In the lab, unstrained AgSc (Pm-3m) shows a volume of 19.86 Å³/atom (diffraction). Calculations on CsCl-type AgSc (+2% axial strain in the [001] direction) with PET-OMAD-S (machine-learned potential) yield a volume of 19.4 Å³ per atom.